Simulation summary

formula & space group & case & functional & remark & maximum zone-center phonon frequency (no LO-TO splitting) [cm^-1] & expt. \\
\hline
strontium copper oxide (SrCu$_{3}$O$_{4}$) & Cmmm, #65 & under uniaxial strain of -1.5% in the [010] direction & MACE-MPA-0 (machine-learned potential) & without LO-TO splitting & 522 & - \\
Si & Ia$\bar{3}$, #206 & under uniaxial strain of +1.5% in the [001] direction & modified Tersoff (force field) & without LO-TO splitting & 516 & unstrained Si (diamond, Fd-3m): highest zone-centre phonon = 520.2 cm⁻¹ (single crystal, 298 K, Raman scattering) \\
chalcopyrite ZnSnAs$_{2}$ & - & (001)-plane biaxial strain: -1% & optPBE-vdW & without LO-TO splitting & 227 & - \\
zinc niobium fluoride (ZnNbF$_{6}$) & P312, #149 & P = 20 GPa & r2SCAN meta-GGA & without LO-TO splitting & 690 & - \\
AgAl$_{3}$As$_{2}$Te$_{2}$ & P$\bar{4}$m2, #115 & (100)-plane biaxial strain: +1.6% & r2SCAN meta-GGA & without LO-TO splitting & 372 & - \\
RbBrF6 & R-3m & +3% biaxial strain in the (10-10) plane, other dimensions held & HSE06 hybrid DFT & without LO-TO splitting & 591 & unstrained RbBrF6 (R-3): highest zone-centre phonon = 564 cm⁻¹ (powder, Raman spectroscopy at room temperature) \\
intermetallic Ti$_{2}$CrMn$_{2}$Fe & C2/m, #12 & - & MACE-MPA-0 (machine-learned potential) & without LO-TO splitting & 361 & - \\
intermetallic MnCuZn$_{6}$ & P4/mmm, #123 & (001)-plane biaxial strain: +1% & GGA-PBEsol & doubtful: it relaxed to a cell whose proportions differ from the given one's by over 8%; without LO-TO splitting & 229 & - \\
PbZn$_{2}$SeTe$_{2}$ & Cm, #8 & - & MACE-MPA-0 (machine-learned potential) & without LO-TO splitting & 191 & - \\
barium iridium fluoride (BaIrF$_{6}$) & R$\bar{3}$m, #166 & (11$\bar{2}$0)-plane biaxial strain: -0.75% & SevenNet-l3i5 (machine-learned potential) & without LO-TO splitting & 579 & - \\
defect chalcopyrite CdIn2Te4 & I-4 & - & GGA-PBEsol & without LO-TO splitting & 173 & CdIn2Te4 (I-42m): highest zone-centre phonon = 169 cm⁻¹ (infrared reflectivity) \\
BSi2Sb & I-42d & - & GGA-PBEsol & without LO-TO splitting & 703 & - \\
intermetallic MgVFe$_{4}$ & F$\bar{4}$3m, #216 & - & r2SCAN meta-GGA & doubtful; without LO-TO splitting & 386 & - \\
scandium oxide (Sc$_{2}$O$_{3}$) & C2/m, #12 & - & GGA-PBEsol & without LO-TO splitting & 665 & Sc2O3 (Ia-3): highest zone-centre phonon = 669 cm⁻¹ (powder, Raman) \\
cadmium mercury telluride (Cd$_{3}$Hg$_{2}$Te$_{5}$) & I$\bar{4}$m2, #119 & - & PET-OMat-S (machine-learned potential) & without LO-TO splitting & 144 & - \\
Bi$_{4}$SeTe$_{5}$ & R$\bar{3}$m, #166 & under uniaxial strain of +1.6% in the [1$\bar{1}$00] direction & r2SCAN+rVV10 & without LO-TO splitting & 151 & - \\
Pb2Zn4S5Se & R3m & - & r2SCAN meta-GGA & without LO-TO splitting & 327 & - \\
AlPO$_{4}$ & F$\bar{4}$3m, #216 & keeping the AlVO$_{4}$ lattice & r2SCAN meta-GGA & without LO-TO splitting & 958 & - \\
Sr$_{2}$CAs$_{2}$ClBr & Cm, #8 & under uniaxial strain of -1.5% in the [010] direction & HSE06 hybrid DFT & without LO-TO splitting & 1118 & - \\
strontium magnesium antimonide (SrMgSb) & I4/mmm, #139 & keeping the CaMgSb lattice & GGA-PBEsol & without LO-TO splitting & 260 & - \\
Ag5Pd & R32 & on the lattice of Ag5In & r2SCAN meta-GGA & without LO-TO splitting & 146 & - \\
CrMn2Ga & Fm-3m & -1.2% biaxial strain in the (001) plane & GGA-PBEsol & doubtful; without LO-TO splitting & 289 & - \\
intermetallic La$_{7}$In & Fm$\bar{3}$m, #225 & +4.5% [110] uniaxial strain, lateral dimensions fixed & GGA-PBEsol & without LO-TO splitting & 98 & - \\
LaRhNiP2 & I-4m2 & - & HSE06 hybrid DFT & without LO-TO splitting & 321 & - \\
Sn$_{5}$SSe$_{2}$Te$_{2}$ & I4mm, #107 & - & MACE-MPA-0 (machine-learned potential) & without LO-TO splitting & 199 & - \\
Ag$_{2}$MgGeTe$_{4}$ & I$\bar{4}$, #82 & - & DFT-LDA & without LO-TO splitting & 263 & - \\
intermetallic Li$_{3}$In & Fm$\bar{3}$m, #225 & P = 3 GPa & AM05 & without LO-TO splitting & 424 & - \\
Sr$_{2}$Zn$_{2}$Sb$_{2}$O & P6$_{3}$/mmc, #194 & - & r2SCAN meta-GGA & without LO-TO splitting & 561 & - \\
Ru$_{2}$GeZn & P4/mmm, #123 & - & PET-OMat-S (machine-learned potential) & without LO-TO splitting & 213 & - \\
intermetallic PtAu$_{2}$Al & I$\bar{4}$m2, #119 & - & vdW-DF-C09 & without LO-TO splitting & 214 & - \\
strontium yttrium ruthenium silicide (SrYRu$_{2}$Si$_{2}$) & P4mm, #99 & - & PET-OMat-S (machine-learned potential) & without LO-TO splitting & 352 & - \\
intermetallic Sc$_{4}$AlGa$_{3}$ & Cm, #8 & P = 20 GPa & PET-OMAD-S (machine-learned potential) & without LO-TO splitting & 428 & - \\